First-principles data

| crystal | symmetry | case | theory | remark | result | measured |
|---|---|---|---|---|---|---|
| rock-salt SrS | Fm-3m | - | MS2 | - | ω$_{TO}$(Γ) 190 1/cm | zone-centre TO phonon 194 cm⁻¹ (NaCl type) |
| EuCd$_2$P$_2$ | P$\bar{3}$m1 | - | vdW-DF-cx | - | mean atomic volume 22.2 A^3/atom | - |
| portlandite Ca(OH)$_2$ | - | - | optB88-vdW, Reuss's bound, as under hydrostatic pressure | - | incompressibility 35 GPa | bulk modulus 37.8 GPa (powder, static compression) |
| Ta$_2$AlC MAX phase | P6$_3$/mmc | - | DFT-r2SCAN | - | unit cell dimension c 13.921 Å | a = 3.075, c = 13.83 Å |
| lacunar spinel AlV$_4$S$_8$ | F$\bar{4}$3m | - | vdW-DF2 | - | ΔE$_f$ -1.11 eV atom⁻¹ | - |
| schafarzikite (FeSb$_2$O$_4$) | - | - | vdW-DF2 | without LO-TO splitting | highest-frequency Γ mode without LO–TO splitting 632 1/cm | highest zone-centre phonon 709 cm⁻¹ (polarised Raman) |
| NaCl-type KBr | - | - | r2SCAN+rVV10 | - | frequency of the highest optical mode at Γ with LO–TO splitting 167 1/cm; wavenumber of the LO mode at the zone centre 167 1/cm | zone-centre LO phonon 167 cm⁻¹ (NaCl structure, 90 K, inelastic neutron scattering) |
| TeI4 | I41/amd | - | BLYP | it relaxed far from the starting structure | mean atomic volume 200.4 A^3/atom | - |
| sillenite Bi$_{12}$GeO$_{20}$ | - | geometry optimized at the r²SCAN-D4 level | DFT-r2SCAN | - | high-frequency dielectric constant 5.74 | - |
| cubic TlMnCl$_3$ | - | - | HSEsol | - | mean atomic volume 24.4 A^3/atom | - |
| ε-FeSi | - | - | HSE06+D3 | - | mean atomic volume 10.8 A^3/atom | - |
| Eu3In2P4 | Pnnm | - | vdW-DF2 | - | mean atomic volume 27.8 A^3/atom | volume 25.59 Å³/atom (90 K, diffraction) |
| orthorhombic Cr$_3$C$_2$ | - | - | optB88-vdW | - | unit cell dimension a 5.483 Å; b-axis lattice constant 2.794 Å; unit cell dimension c 11.449 Å | a = 5.553 Å (on the paper's own axes) |
| spinel HgCr$_2$Se$_4$ | - | - | r2SCAN0 | - | mean atomic volume 22.5 A^3/atom | - |
| RuO2 | P42/mnm | - | revTPSS | - | magnetization M 0.00 Bohr magnetons per atom | - |
| KNb$_3$O$_8$ | Cmcm | - | r2SCAN0 | - | theoretical smallest direct band-gap energy E$_g$,dir 5.47 eV | - |
| V$_2$CAs MAX phase | - | - | SCAN | - | longitudinal sound speed c$_l$ 7.62 km s⁻¹; transverse sound velocity 4.38 km s⁻¹; Debye temperature 634 K | Debye temperature 444 K (211 MAX phase, calorimetric) |
| alpha-Sr$_3$(PO$_4$)$_2$ | R$\bar{3}$m | - | HSEsol | - | incompressibility 100 GPa | bulk modulus 89.5 GPa (powder, room-temperature synchrotron XRD in multianvil press to 20 GPa) |
| ZnSc$_2$S$_4$ thiospinel | - | - | DFT-PBE | - | mean atomic volume 20.9 A^3/atom | - |
| Gd$_2$O$_3$ | Ia$\bar{3}$ | - | revPBE+D3 | - | ΔE$_f$ -3.46 eV atom⁻¹ | formation enthalpy -1819.6 kJ/mol (298.15 K) |
| AgPd(IO3)3 | P-1 | - | optB86b-vdW | - | mean atomic volume 15.3 A^3/atom | volume 15.61 Å³/atom (173 K, diffraction) |
| BiTeI | P3m1 | - | DFT-r2SCAN | - | ΔE$_f$ -0.43 eV atom⁻¹ | formation enthalpy -82.58 kJ/mol (298 K, EMF data of Aliev and Babanly 2008) |
| YbB6 | Pm-3m | - | DFT-r2SCAN | - | longitudinal sound speed c$_l$ 7.02 km s⁻¹; transverse sound velocity 3.97 km s⁻¹; Debye temperature 561 K | Debye temperature 265 K (298 K, from elastic constants, derived from measured elastic constants) |
| Ti$_2$CS MAX phase | - | - | r2SCANh | - | shear modulus (isotropic average) 144 GPa; E (polycrystalline average) 346 GPa; effective isotropic Poisson ratio 0.205; c$_{11}$ 360 GPa; c$_{12}$ 111 GPa; c$_{13}$ 106 GPa | shear modulus 125 GPa (211 MAX phase), Young's modulus 290 GPa (211 MAX phase), Poisson's ratio 0.16 (ultrasonic pulse-echo sound velocities) |
| C14 HfMn$_2$ | - | - | SCAN | - | μ$_{spin}$(Hf) 0.01 Bohr magnetons; μ$_{spin}$(Mn) 2.88 Bohr magnetons | - |
| greenockite (CdS) | - | structure relaxed with r2SCAN+rVV10 | r2SCAN with spin-orbit coupling, by independent particles and with the shift to HSE06's gap, where absorption reaches 1 per μm | - | theoretical optical band gap energy 2.25 eV | band gap 2.4 eV (bulk) |
| orthorhombic TiPd martensite | - | - | DFT-PBE | - | μ$_{spin}$(Ti) 0.00 Bohr magnetons | - |
| A15 V3Si | Pm-3n | - | DFT-PBEsol | - | mean atomic volume 12.6 A^3/atom | volume 13.30 Å³/atom (diffraction) |
| KIn(TeO$_3$)$_2$ | Pnma | - | HSEsol | - | theoretical smallest direct band-gap energy E$_g$,dir 4.01 eV | - |
| beta-FeB | Pnma | - | HSE06+D3 | - | incompressibility 174 GPa | bulk modulus 248 GPa (powder, X-ray diffraction in a diamond anvil cell to 24 GPa) |
| double perovskite Ba$_2$NiWO$_6$ | - | - | B3LYP | in its own antiferromagnetic order | magnetization M 0.00 Bohr magnetons per atom | - |
| CsGdHgSe$_3$ | Cmcm | structure relaxed with r2SCAN+rVV10 | DFT-HSE06 | - | theoretical smallest direct band-gap energy E$_g$,dir 2.35 eV | band gap 2.53 eV (orthorhombic, single crystal, (001) face) |